First-principles data

We ran HSE06 on Pb substituting for Nb (next to 3 C and 3 N) in Nb2MoCN2 (space group P3m1) (1 in 8) and found that its average DOS within approximately ±0.4 eV of the Fermi level is 0.114 states/eV per atom.
We ran WC on a substitutional Zn impurity at the Sn site in HfPd9Sn2 (space group P4/mmm) (1 of 4 replaced) and found that its average DOS within approximately ±0.4 eV of the Fermi level is 0.462 states/eV per atom.
When Mg2HfZn3 (space group P4/mmm) is calculated with PET-OMAD-S (machine-learned potential), the lowest optical phonon frequency at Γ (imaginary shown as negative) is 85.78 cm-1.
We ran PBEsol on BaMgCu2 (space group R-3m) and found that its average DOS within approximately ±0.4 eV of the Fermi level is 0.528 states/eV per atom.
When Fr3RbCu3Ag (space group Fmmm) is calculated with PBEsol, the atomic volume is 37.0 Å³ per atom.
We ran r2SCAN-L on a substitutional Ga impurity at the Mo site in A15 trimolybdenum silicide (1 of 24 replaced) (remark: doubtful: it includes the strain energy of another functional's geometry) and found that its substitution energy E_sub is 1.66 eV.
When a neutral Cu vacancy in Cu2Al5 (space group R-3m) (cell size N_atoms = 49) is calculated with PBEsol, the average DOS within approximately ±0.4 eV of the Fermi level is 0.353 states/eV per atom.
We ran LDA on Al substituting for Pb (site 3 of 3) in Pb3Cd4S5Se2 (space group P1) (1 in 6) (remark: doubtful: it includes the strain energy of another functional's geometry) and found that its substitution energy E_sub is -0.02 eV.
We ran HSE06 on the (001) face of DyAgTe2 (space group P-421m) (4.7-Å-thick slab) and found that its VBM depth below vacuum is 6.31 eV.
When Zn substituting for Ga in Zr2PdNiCu2Ga2 (space group P-4m2) (1 in 8) is calculated with PBEsol, the average DOS within approximately ±0.4 eV of the Fermi level is 0.460 states/eV per atom.
We ran RPA@PBEsol on HfFe4Ni (space group F-43m) (remark: doubtful: it includes the strain energy of another functional's geometry) and found that its mixing enthalpy with respect to F-43m HfFe5 and F-43m HfNi5 is 105.0 meV/atom.
When the (010) face of BaSrCrO4 (space group P21/m) (14.4-Å-thick slab) is calculated with HISS, the maximum site-projected spin moment is 1.636 μ_B.
We ran PET-OMat-S (machine-learned potential) on the (11-20) surface of Mo2Ru5 (space group R-3m) (6.7 Å film) and found that its surface energy per unit area is 2.59 J/m^2.
When Ti2GaN (space group P63/mmc) is calculated with PBEsol, the average DOS within approximately ±0.4 eV of the Fermi level is 0.426 states/eV per atom.
When a substitutional Ni impurity at the Li site (next to 3 Bi) in Li2Ba2SbBi (space group P-6m2) (1 of 8 replaced) is calculated with PBEsol+U, the total spin magnetic moment of the cell is 1 μ_B and the maximum site-projected spin moment is 0.760 μ_B.
We ran HSE06 on a neutral Cd interstitial in Na2CdBr4 (space group Cmmm) (28-atom cell) and found that its theoretical maximum gap around the Fermi energy is 2.633 eV and its theoretical ε(lowest unoccupied) − ε(highest occupied) is 1.425 eV.
When a neutral As vacancy (site 3 of 4) in a sheet of silicon diarsenide (cell size N_atoms = 48) is calculated with HSE06, the VBM depth below vacuum is 5.64 eV.
When AgS2 (space group Fmmm) is calculated with HSE06+D3(BJ), the theoretical E_gap is 0.00 eV.
We ran MS2 on the neutral Sr self-interstitial in Li2SrSe2 (space group P-3m1) (cell size N_atoms = 30) (remark: doubtful) and found that its total spin magnetic moment of the cell is 0.250 μ_B and its maximum site-projected spin moment is 0.021 μ_B.
We ran r²SCAN on Zr substituting for Ca in Ca2PtZn3Ga4 (space group P-4m2) (1 in 8) and found that its average DOS within approximately ±0.4 eV of the Fermi level is 0.381 states/eV per atom.
We ran r²SCAN on a neutral W vacancy (16-fold site) in V9W4 (space group R-3m) (cell size N_atoms = 52) and found that its average nearest-neighbor outward relaxation at the defect site is -0.001 angstrom and its largest displacement of a host atom is 0.126 angstrom.
When a substitutional Au impurity at the Pd site (site 1 of 3) in Pd3Al (space group P4/mbm) (1 of 24 replaced) is calculated with HSE06, the average DOS within approximately ±0.4 eV of the Fermi level is 0.356 states/eV per atom.
We ran HISS on a thin film exposing the (100) face of Zn2InAl2 (roughly 10 angstroms thick, using the ordered phase's crystallographic axes, outermost indium atoms replaced by tin) (remark: doubtful) and found that its average DOS within approximately ±0.2 eV of the Fermi level is 0.357 states/eV per atom.
We ran HSE06 on a substitutional Sn impurity at the Ti site (site 1 of 3) in Ti3CrCN3 (space group R3m) (with 8.33% tin) and found that its total spin magnetic moment of the cell is 8.969 μ_B and its maximum site-projected spin moment is 2.435 μ_B.
We ran PBEsol on a neutral Se-on-Rh antisite defect in NaRhSe2 (space group R-3m) (cell size N_atoms = 28) and found that its theoretical maximum gap around the Fermi energy is 0.534 eV and its theoretical ε(lowest unoccupied) − ε(highest occupied) is 0.000 eV.
When the (11-20) face of vanadium monosulfide (space group P-6m2) (7.8-Å-thick slab) is calculated with PBEsol, the work function φ is 3.97 eV.
Experimentally, HfTe5 (Cmcm) has a band gap of 0.01 eV (single crystal, 15 K, ARPES). When HfTe5 (space group Cm) is calculated with HSE06+D3, the theoretical lowest direct bandgap is 0.883 eV.
When a neutral Ge-on-Si antisite defect in MoGeSi (space group P4/nmm) (relative to the pure elements, supercell of 24 atoms) is calculated with HSE06 (remark: doubtful: it includes the strain energy of another functional's geometry), the defect formation enthalpy ΔH_f is 0.74 eV.
We ran BEEF-vdW on a substitutional Sn impurity at the Ga site (site 2 of 3) in In4Ga3AlSb8 (space group Cm) (1 of 6 replaced) and found that its theoretical ε(lowest unoccupied) − ε(highest occupied) is 0.000 eV.
We ran r2SCAN+D4+SOC on the (110) face of NaCl-type barium polonide (10.0-Å-thick slab) (remark: doubtful: it includes the strain energy of another functional's geometry) and found that its surface energy per unit area is 0.56 J/m^2.
We ran sX-LDA on a nanosheet of MgSn7O8 (space group Amm2) (N = 2 layers) (remark: doubtful) and found that its VBM depth below vacuum is 4.82 eV.
When KInF3 (space group R-3) is calculated with PBEsol, the C44 is 6.80 GPa, the Poisson's ratio (Voigt–Reuss–Hill average) is 0.380, the polycrystalline longitudinal sound velocity is 3.451 km/s, the polycrystalline transverse sound velocity is 1.517 km/s and the θ_D from the mean sound velocity is 193.3 K.